Computed values

Q: What does PET-OMAD-S (machine-learned potential) give for Al3PAs2 [P-3m1, No. 164]?
A: The second-order elastic constant C44 is 60.77 GPa, the Poisson's ratio (Hill) is 0.314, the longitudinal wave speed c_L in a polycrystal is 5.942 km s⁻¹, the polycrystalline transverse sound velocity is 3.093 km s⁻¹ and the elastic Debye temperature θ_D is 398.4 K.

Q: What does MACE-MPA-0 (machine-learned potential) give for Lu2Ni3MnGe4 [P-4m2, No. 115]?
A: The second-order elastic constant C44 is 46.98 GPa, the Poisson's ratio (Hill) is 0.338, the longitudinal wave speed c_L in a polycrystal is 4.170 km s⁻¹, the polycrystalline transverse sound velocity is 2.062 km s⁻¹ and the elastic Debye temperature θ_D is 273.0 K.

Q: What does PET-OMAD-S (machine-learned potential) give for Ta4Zr3W [P4/mmm]?
A: The second-order elastic constant C44 is 34.82 GPa, the Poisson's ratio (Hill) is 0.403, the longitudinal wave speed c_L in a polycrystal is 3.593 km s⁻¹, the polycrystalline transverse sound velocity is 1.446 km s⁻¹ and the elastic Debye temperature θ_D is 183.3 K.

Q: What does PBEsol give for Ga6NP4As [P3m1, No. 156]?
A: The second-order elastic constant C44 is 45.16 GPa, the Poisson's ratio (Hill) is 0.271, the empirical-model Hv is 7.115 GPa, the longitudinal wave speed c_L in a polycrystal is 5.716 km s⁻¹, the polycrystalline transverse sound velocity is 3.204 km s⁻¹ and the elastic Debye temperature θ_D is 397.7 K.

Q: What does PBEsol give for NbCo4Pt [F-43m]?
A: The second-order elastic constant C44 is 103.3 GPa, the largest on-site spin moment is 1.162 μ_B, the spin-orbit-induced magnetic anisotropy energy (positive for an easy axis) is 0.000 meV/atom, the MCA energy density (+ easy axis, − easy plane) is 0.000 MJ/m³, the orbital moment of the most magnetic element is 0.051 μ_B and the Poisson's ratio (Hill) is 0.305.

Task: estimate the GFN1-xTB (tight binding) result for Ga2Al2P3Sb [R3m].
Answer: second-order elastic constant C44 27.17 GPa, Poisson's ratio (Hill) 0.322, empirical-model Hv 4.199 GPa, longitudinal wave speed c_L in a polycrystal 5.361 km s⁻¹, polycrystalline transverse sound velocity 2.747 km s⁻¹ and elastic Debye temperature θ_D 322.2 K

Q: What does PET-OMAD-S (machine-learned potential) give for KTlBa2Br6 [R3, No. 146]?
A: The second-order elastic constant C44 is 3.94 GPa, the Poisson's ratio (Hill) is 0.396, the longitudinal wave speed c_L in a polycrystal is 2.168 km s⁻¹, the polycrystalline transverse sound velocity is 0.900 km s⁻¹ and the elastic Debye temperature θ_D is 87.82 K.

Q: What does PET-OMat-S (machine-learned potential) give for Ba2VInAl2S8 [P-42m, No. 111]?
A: The second-order elastic constant C44 is 13.38 GPa, the Poisson's ratio (Hill) is 0.270, the longitudinal wave speed c_L in a polycrystal is 3.960 km s⁻¹, the polycrystalline transverse sound velocity is 2.224 km s⁻¹ and the elastic Debye temperature θ_D is 243.2 K.

Task: estimate the CHGNet 0.3.0 (machine-learned potential) result for TiTaO4 [I-4m2, No. 119].
Answer: second-order elastic constant C44 6.83 GPa and Poisson's ratio (Hill) 0.414

Task: estimate the PET-OMat-S (machine-learned potential) result for WIr5Al4 [P4/mmm, No. 123].
Answer: second-order elastic constant C44 152.0 GPa, Poisson's ratio (Hill) 0.270, longitudinal wave speed c_L in a polycrystal 5.358 km s⁻¹, polycrystalline transverse sound velocity 3.006 km s⁻¹ and elastic Debye temperature θ_D 413.3 K

Q: What does PBEsol give for VPd3 [P63/mmc, No. 194]?
A: The second-order elastic constant C44 is 51.46 GPa, the Poisson's ratio (Hill) is 0.341, the longitudinal wave speed c_L in a polycrystal is 5.385 km s⁻¹, the polycrystalline transverse sound velocity is 2.644 km s⁻¹ and the elastic Debye temperature θ_D is 366.1 K.
As measured, VPd3 (I4/mmm) has a longitudinal speed of sound of 5.137 km/s (polycrystal, ultrasonic) and a transverse speed of sound of 2.66 km/s (by ultrasonic measurement, on a polycrystal).

Task: estimate the PET-OMat-S (machine-learned potential) result for Co2PdSi2 [P3m1, No. 156].
Answer: second-order elastic constant C44 74.89 GPa and Poisson's ratio (Hill) 0.425

Q: What does PET-OMat-S (machine-learned potential) give for SrY4Te5 [R-3m, No. 166]?
A: The second-order elastic constant C44 is 40.35 GPa, the Poisson's ratio (Hill) is 0.331, the longitudinal wave speed c_L in a polycrystal is 3.668 km s⁻¹, the polycrystalline transverse sound velocity is 1.846 km s⁻¹ and the elastic Debye temperature θ_D is 196.6 K.

Q: What does PET-OMat-S (machine-learned potential) give for SrPd2CdAl [I-4m2] (on the lattice of SrPd2GaAl)?
A: The second-order elastic constant C44 is 23.98 GPa, the Poisson's ratio (Hill) is 0.411, the longitudinal wave speed c_L in a polycrystal is 4.037 km s⁻¹, the polycrystalline transverse sound velocity is 1.567 km s⁻¹ and the elastic Debye temperature θ_D is 192.7 K.

Task: estimate the PBEsol result for MoO2 [Pa-3, No. 205].
Answer: second-order elastic constant C44 118.2 GPa, largest on-site spin moment 1.656 μ_B, Poisson's ratio (Hill) 0.315, longitudinal wave speed c_L in a polycrystal 7.753 km s⁻¹, polycrystalline transverse sound velocity 4.032 km s⁻¹ and elastic Debye temperature θ_D 618.9 K

Q: What does SevenNet-l3i5 (machine-learned potential) give for NbAu4 [I4/mmm, No. 139]?
A: The second-order elastic constant C44 is 7.73 GPa and the Poisson's ratio (Hill) is 0.477.

Task: estimate the PET-OMat-S (machine-learned potential) result for Sc4GaC2Bi [P-6m2, No. 187].
Answer: second-order elastic constant C44 46.56 GPa, Poisson's ratio (Hill) 0.227, longitudinal wave speed c_L in a polycrystal 5.462 km s⁻¹, polycrystalline transverse sound velocity 3.247 km s⁻¹ and elastic Debye temperature θ_D 406.4 K

Task: estimate the PET-OMat-S (machine-learned potential) result for VRuCo2 [P4/mmm, No. 123].
Answer: second-order elastic constant C44 184.6 GPa, Poisson's ratio (Hill) 0.257, longitudinal wave speed c_L in a polycrystal 6.636 km s⁻¹, polycrystalline transverse sound velocity 3.796 km s⁻¹ and elastic Debye temperature θ_D 551.4 K

Task: estimate the PBEsol result for TiMnCo4 [F-43m, No. 216].
Answer: second-order elastic constant C44 105.4 GPa, largest on-site spin moment 3.322 μ_B, spin-orbit-induced magnetic anisotropy energy (positive for an easy axis) 0.000 meV/atom, MCA energy density (+ easy axis, − easy plane) 0.000 MJ/m³, orbital moment of the most magnetic element 0.024 μ_B and Poisson's ratio (Hill) 0.291

Task: estimate the PET-OMAD-S (machine-learned potential) result for SrAg2S2 [I4/mmm, No. 139].
Answer: second-order elastic constant C44 10.97 GPa, Poisson's ratio (Hill) 0.358, longitudinal wave speed c_L in a polycrystal 4.057 km s⁻¹, polycrystalline transverse sound velocity 1.910 km s⁻¹ and elastic Debye temperature θ_D 233.9 K

Q: What does MACE-MPA-0+D3(BJ) (machine-learned potential) give for Bi2LaGaO6 [R3, No. 146]?
A: The second-order elastic constant C44 is 25.52 GPa, the Poisson's ratio (Hill) is 0.430, the longitudinal wave speed c_L in a polycrystal is 3.744 km s⁻¹, the polycrystalline transverse sound velocity is 1.311 km s⁻¹ and the elastic Debye temperature θ_D is 180.6 K.

Q: What does PET-OMAD-S (machine-learned potential) give for Cs3Rb2AuSbAs [R3m, No. 160]?
A: The second-order elastic constant C44 is 5.30 GPa, the Poisson's ratio (Hill) is 0.287, the longitudinal wave speed c_L in a polycrystal is 2.283 km s⁻¹, the polycrystalline transverse sound velocity is 1.247 km s⁻¹ and the elastic Debye temperature θ_D is 122.3 K.

Task: estimate the PET-MAD-S 1.6 (machine-learned potential) result for RbK2Cu3Sb2 [R-3m, No. 166].
Answer: second-order elastic constant C44 14.87 GPa, Poisson's ratio (Hill) 0.289, longitudinal wave speed c_L in a polycrystal 2.863 km s⁻¹, polycrystalline transverse sound velocity 1.559 km s⁻¹ and elastic Debye temperature θ_D 168.7 K

Task: estimate the EAM (force field) result for ZrPt5Co2 [I4/mmm, No. 139].
Answer: second-order elastic constant C44 49.09 GPa, Poisson's ratio (Hill) 0.402, longitudinal wave speed c_L in a polycrystal 3.957 km s⁻¹, polycrystalline transverse sound velocity 1.605 km s⁻¹ and elastic Debye temperature θ_D 219.7 K